DFT results

According to HSE06 hybrid DFT, BaPdAg2Ga4 (R-3m) has a near-Fermi-level density of states (DOS, window half-width ≈ 0.2 eV) of 0.347 states/eV per atom. At the HISS level, ErTiGe (P4/nmm) shows a near-Fermi-level density of states (DOS, window half-width ≈ 0.2 eV) of 1.125 states/eV per atom, a degree of spin polarisation around EF of -89.42 % and a largest on-site spin moment of 2.312 Bohr magnetons. Experiment gives it an ordered moment of 8.6 μB (for Er, give or take 0.2, at 2 K, by neutron diffraction, on a powder). According to HSE06 hybrid DFT, Au3Cu (R-3m) has a near-Fermi-level density of states (DOS, window half-width ≈ 0.2 eV) of 0.234 states/eV per atom and a mean magnitude of the group velocity on the Fermi surface of 14.54 10⁵ m/s. According to MS-PBEl, the (110) surface of Mg5HfAg4 (P4/mmm) (8.9 Å film) has a near-Fermi-level density of states (DOS, window half-width ≈ 0.2 eV) of 0.541 states/eV per atom. At the optB88-vdW level, a sheet of Ni2SeS3 (P-3m1) (2 layers) shows a near-Fermi-level density of states (DOS, window half-width ≈ 0.2 eV) of 0.424 states/eV per atom. According to HSE06 hybrid DFT, TaNiGa (I4mm) has a near-Fermi-level density of states (DOS, window half-width ≈ 0.2 eV) of 0.371 states/eV per atom and a mean magnitude of the group velocity on the Fermi surface of 6.533 10⁵ m/s. At the r2SCAN+SOC level, a (010)-oriented Sr2AgAl surface (P21/m) (4.7 Å thick layer) shows a near-Fermi-level density of states (DOS, window half-width ≈ 0.2 eV) of 0.779 states/eV per atom. At the DFT-LDA level, the (100) surface of HfZrCN (I-4m2) (9.2 Å film) shows a near-Fermi-level density of states (DOS, window half-width ≈ 0.2 eV) of 0.178 states/eV per atom.